KZrSnF7 (Pmna): theory against experiment

### Volume
| source | value | notes |
|---|---|---|
| DFT (r2SCAN) | 15.45 Å³/atom | calculated |
| PBE0 | 15.84 Å³/atom | calculated |
| lab | 15.50 Å³/atom | diffraction |